Calculated properties

I replacing Cl in CsClF2 in R-3m, No. 166 (1 of 8 replaced) was studied in mBEEF, where its calculated widest gap near the Fermi level equals 3.618 eV and its calculated gap between filled and empty levels equals 3.618 eV. Within HISS, P replacing N (site 7 of 7) in Ga3Al4N7 in R3m, No. 160 (with 3.57% phosphorus) is found to have a calculated widest gap near the Fermi level of 3.006 eV and a calculated gap between filled and empty levels of 3.006 eV. A neutral Se antisite on the Te site (site 3 of 3) in MgZn3SeTe3 in R3m, No. 160 (32 atoms per supercell) was studied in r2SCAN, where its calculated widest gap near the Fermi level equals 1.663 eV and its calculated gap between filled and empty levels equals 1.663 eV. Within HSE06, MgCu2F8 in I422, No. 97 (remark: doubtful: two programs disagree under PBEsol) is found to have a calculated widest gap near the Fermi level of 3.698 eV and a calculated gap between filled and empty levels of 3.698 eV. Within SCAN, Ga replacing Al in Y2ScAlN4 in I-4, No. 82 (1 of 4 replaced) is found to have a calculated widest gap near the Fermi level of 2.559 eV and a calculated gap between filled and empty levels of 2.559 eV. Within r2SCAN, a neutral N interstitial in Sc6AlN7 in R-3 (28-atom cell) is found to have a calculated widest gap near the Fermi level of 0.261 eV and a calculated gap between filled and empty levels of 0.000 eV. triclinic CuWO4 in P-1 was studied in r2SCAN0 (remark: not the ground state; doubtful), where its calculated widest gap near the Fermi level equals 4.391 eV. Experimentally, it has a band gap of 2.3 eV. B substituting for Si (next to 4 Si) in GeSi2 in Pmna (1 in 16) was studied in AM05 (remark: doubtful: the k-points may have missed a band edge, or a crossing of bands), where its calculated widest gap near the Fermi level equals 0.410 eV. Within TPSSh, Ga5AlN5As in P3m1, No. 156 is found to have a calculated widest gap near the Fermi level of 0.311 eV and a calculated gap between filled and empty levels of 0.311 eV. Within PBEsol, Zn replacing Ga (site 2 of 3) in ScGa3Al3N7 in R3m, No. 160 (with 8.33% zinc) is found to have a calculated widest gap near the Fermi level of 1.253 eV and a calculated gap between filled and empty levels of 0.000 eV. Within LDA+SOC, Ga8P5As3 in P1, No. 1 is found to have a calculated widest gap near the Fermi level of 0.994 eV and a calculated gap between filled and empty levels of 0.994 eV. Fe replacing Si (site 1 of 2) in Y2Si2O7 in P2_1/m, No. 11 (1 of 8 replaced) was studied in HSE06, where its calculated widest gap near the Fermi level equals 2.628 eV, its calculated gap between filled and empty levels equals 2.628 eV, its net spin moment of the cell equals 4 μB and its largest spin moment on one atom equals 3.096 μB. Within HSE06, HgZn7S4Te4 in P3m1 is found to have a calculated widest gap near the Fermi level of 0.296 eV and a calculated gap between filled and empty levels of 0.296 eV. Within DD-RSH-CAM, As replacing N in Lu2C3N6 in R32, No. 155 (1 of 18 replaced) is found to have a calculated widest gap near the Fermi level of 4.792 eV and a calculated gap between filled and empty levels of 4.792 eV. F replacing O (site 2 of 3) in Sr2Sb2O7 weberite (1 of 28 replaced) was studied in SOGGA11, where its calculated widest gap near the Fermi level equals 1.951 eV and its calculated gap between filled and empty levels equals 0.000 eV. Measurements on undoped Sr2Sb2O7 (Imma) find a band gap of 3.86 eV (powder, UV-vis diffuse reflectance). Cu3Ga3Se2Te4 in C2, No. 5 was studied in HSE06, where its calculated widest gap near the Fermi level equals 1.274 eV and its calculated gap between filled and empty levels equals 1.274 eV. Within PBEsol, As replacing Si in thortveitite-type Sc2Si2O7 (1 of 8 replaced) is found to have a calculated widest gap near the Fermi level of 2.923 eV and a calculated gap between filled and empty levels of 0.286 eV. Within r2SCAN, Ag substituting for Mg in Mg2InCr3S8 in R-3m (1 in 4) (remark: not the ground state) is found to have a calculated widest gap near the Fermi level of 1.024 eV and a calculated gap between filled and empty levels of 0.000 eV. Within rMS-RPBEl, As substituting for O (site 3 of 3) in InMoO4F in C2/m (1 in 16) is found to have a calculated widest gap near the Fermi level of 1.292 eV and a calculated gap between filled and empty levels of 1.292 eV. Within MS-PBEl, I substituting for S in 1T-TiS2 in P-3m1 (1 in 18) is found to have a calculated widest gap near the Fermi level of 0.411 eV and a calculated gap between filled and empty levels of 0.000 eV. In the lab, undoped TiS2 (1T, P-3m1) shows a band gap of 0.17 eV. Within HSE06, a neutral Ag antisite on the Ca site (site 1 of 2) in Ca2YAgSe4 in P2/m, No. 10 (32 atoms per supercell) (remark: doubtful: the k-mesh, or the interpolation on it, may be too coarse) is found to have a calculated widest gap near the Fermi level of 1.370 eV. A neutral vacancy on the P sublattice (site 5 of 5) in Ba2P7I in P2_1/m, No. 11 (40 atoms per supercell) was studied in r2SCAN+D4, where its calculated widest gap near the Fermi level equals 0.766 eV and its calculated gap between filled and empty levels equals 0.766 eV. Rh replacing Ga (site 2 of 2) in monoclinic Ga2S3 in Cc, No. 9 (1 of 12 replaced) was studied in DSH (remark: doubtful), where its calculated widest gap near the Fermi level equals 1.603 eV. In experiments on undoped Ga2S3 (monoclinic, Cc), the band gap is 3.05 eV (single crystal, 300 K, thermoreflectance). S replacing O (site 2 of 8) in HfTi2VO8 in Cm, No. 8 (1 of 32 replaced) was studied in r2SCANh (remark: doubtful), where its calculated widest gap near the Fermi level equals 2.086 eV. Within r2SCAN0, a neutral vacancy on the Sn sublattice in ZrSnPtS6 in Cm, No. 8 (36 atoms per supercell) is found to have a calculated widest gap near the Fermi level of 1.916 eV and a calculated gap between filled and empty levels of 1.916 eV. A neutral Ag-on-Cu antisite in AgCu2VSe4 in P-42m (32-atom cell) was studied in RS-DDH, where its calculated widest gap near the Fermi level equals 1.624 eV and its calculated gap between filled and empty levels equals 1.624 eV. Within HSE06, La2PbSnO6 in R3, No. 146 is found to have a calculated widest gap near the Fermi level of 3.796 eV and a calculated gap between filled and empty levels of 3.796 eV. InGaAl2N4 in P-42c, No. 112 was studied in HSE06, where its calculated widest gap near the Fermi level equals 3.346 eV and its calculated gap between filled and empty levels equals 3.346 eV. H substituting for F in K2TlGaF6 in R-3 (1 in 18) was studied in TPSSh, where its calculated widest gap near the Fermi level equals 5.207 eV and its calculated gap between filled and empty levels equals 5.207 eV. Within r2SCAN, a neutral vacancy on the Te sublattice (site 1 of 6) in Be2HgZn3Te6 in Cm, No. 8 (36 atoms per supercell) is found to have a calculated widest gap near the Fermi level of 1.511 eV and a calculated gap between filled and empty levels of 1.511 eV. Mg2CdZnTe4 in Amm2, No. 38 was studied in HSE06, where its calculated widest gap near the Fermi level equals 2.262 eV and its calculated gap between filled and empty levels equals 2.262 eV. Within r2SCAN+rVV10, Cr substituting for W in WMoSTe3 in Cm (1 in 4) is found to have a calculated widest gap near the Fermi level of 0.420 eV and a calculated gap between filled and empty levels of 0.420 eV.